First-principles data

WC gives MoIr [Pnma] an electronic density of states near the Fermi level (within about 0.4 eV) of 0.792 states/eV per atom.
r2SCAN+D3(BJ)-ATM gives triclinic C₆H₁₀Cl₄N₄Pt [P1̄] a cell volume per atom of 12.4 Å3/atom. Experimentally, C6H10Cl4N4Pt (P-1) has a volume of 12.15 Å³/atom (293 K, diffraction).
r²SCAN predicts that orthorhombic In₃S₄ [Cmmm] has a ρ of 4.928 g/cc, an average distance from each atom to its closest neighbor of 2.648 angstrom, a lattice parameter a of 7.802 angstrom, a b lattice parameter of 10.66 angstrom, a c-axis length of 3.829 angstrom and a mean distance between the indium site and the 6 closest atoms of 2.688 angstrom.
PET-OMat-S (machine-learned potential) gives tetragonal CuAgTa [P4/nmm] (uniaxial [100] strain of -1.5%) a cell volume per atom of 15.9 Å3/atom.
r²SCAN gives monoclinic Na₂Se₅ [C2/m] an average electron effective mass of 0.26 m0.
GGA-PBEsol gives delafossite AgInO2 [R-3m] (remark: without LO-TO splitting) an ω_max(Γ) of 600 cm⁻¹. As measured, it has a highest zone-centre phonon of 614 cm⁻¹ (3-layer polytype, powder, Raman).
LDA gives WCoSi [F-43m] an electronic density of states near the Fermi level (within about 0.2 eV) of 1.358 states/eV per atom and a mean carrier speed at the Fermi energy of 2.294 10⁵ m/s.
r²SCAN gives trigonal SnLi₂F₆ [P321] (remark: without LO-TO splitting) an ω_max(Γ) of 594 cm⁻¹.
GGA-PBEsol predicts that rhombohedral Ga₃InSb₃As [R3m] (uniaxial [112̄0] strain of -2%) has a strain energy per atom of 2.966 meV atom⁻¹ and a uniaxial stress σ (positive in tension) of -1.654 GPa.
LDA predicts that cubic PbSrGe₂O₆ [Fm3̄m] (uniaxial [111] strain of +1.5%) has a strain energy per atom of 2.676 meV atom⁻¹ and a uniaxial stress σ (positive in tension) of 5.220 GPa.
MACE-MPA-0 (machine-learned potential) gives monoclinic ZnPbSn₄Se₆ [C2/m] (remark: without LO-TO splitting) an ω_max(Γ) of 152 cm⁻¹.
GGA-PBEsol gives Zn3N2 [Fmmm] (remark: doubtful: it relaxed to a cell whose proportions differ from the given one's by over 8%; without LO-TO splitting) an ω_max(Γ) of 668 cm⁻¹.
GGA-PBEsol predicts that rhombohedral CuMn₂C [R3̄m] (using the Mn₂ZnC cell parameters) has an electronic density of states near the Fermi level (within about 0.2 eV) of 0.668 states/eV per atom, a mean carrier speed at the Fermi energy of 2.833 10⁵ m/s, a spin polarization near EF of -8.64 % and a highest spin magnetic moment among all atomic sites of 2.247 μ_B.
GGA-PBEsol gives orthorhombic PbTa₃C [Cmcm] an electronic density of states near the Fermi level (within about 0.2 eV) of 0.536 states/eV per atom, a Voigt–Reuss–Hill shear modulus of 62.51 GPa, an isotropic Young's modulus in the Voigt–Reuss–Hill (VRH) scheme of 165.7 GPa, a Poisson's ratio (Hill) of 0.325, a polycrystalline longitudinal sound velocity of 3.984 km/s and a speed of sound (shear waves, polycrystal) of 2.028 km/s.
SCAN gives monoclinic Al₂GaSc₃N₆ [Cm] (uniaxial [001] strain of +1.6%) an average electron effective mass of 0.81 m0.
HSE predicts that orthorhombic InAu [Pnma] has an electronic density of states near the Fermi level (within about 0.2 eV) of 0.243 states/eV per atom.
GGA-PBEsol gives Fe4NiGa2 [R-3m] (+1.5% biaxial strain in the (0001) plane) a net magnetization of 1.20 Bohr magnetons per atom.
GGA-PBEsol gives CrRu2Rh6 [C2/m] an electronic density of states near the Fermi level (within about 0.2 eV) of 1.101 states/eV per atom.
AM05 gives trigonal Al₃InSbAs₃ [P3m1] (+2% isotropic strain within the (0001) plane) a calculated E_gap of 0.42 eV.
r²SCAN gives trigonal MgBa₂S₃ [P3̄m1] an enthalpy of formation of -2.05 eV atom⁻¹.
GGA-PBEsol gives post-perovskite MgGeO3 [Cmcm] an average electron effective mass of 0.28 m0.
r²SCAN predicts that TiPt5P [P4/mmm] (+2% biaxial strain in the (001) plane) has a lattice parameter a of 4.015 angstrom, a c-axis length of 6.731 angstrom, a ρ of 16.13 g/cc, an average distance from each atom to its closest neighbor of 2.559 angstrom, a shortest center-to-vertex distance in the Ti coordination polyhedron of 2.782 angstrom and a longest Ti–X distance (X = first-shell neighbor) of 2.839 angstrom.
r²SCAN gives MgFe2B2 [I4/mmm] (remark: not the ground state; doubtful) an elastic tensor component C44 of 100.3 GPa and a Poisson's ratio (Hill) of 0.299.
SevenNet-l3i5 (machine-learned potential) predicts that tetragonal AlHg₂LiSe₄ [I4̄] has an enthalpy of formation of -0.64 eV atom⁻¹.